Li2NiW2O8 (P-1): calculated and measured properties

Volume: calculated: MACE-MPA-0 (machine-learned potential) 11.05 Å³/atom; PET-OMat-S (machine-learned potential) 10.85 Å³/atom; PBE+U 10.83 Å³/atom; PBE 10.58 Å³/atom; r2SCAN 10.24 Å³/atom; PBEsol 10.14 Å³/atom; r2SCAN+U 10.31 Å³/atom | expt.: 10.34 Å³/atom (diffraction)
Highest zone-center phonon (calculated without LO-TO splitting): calculated: r2SCAN+U 917 cm⁻¹ | expt.: 915 cm⁻¹ (powder, infrared absorption)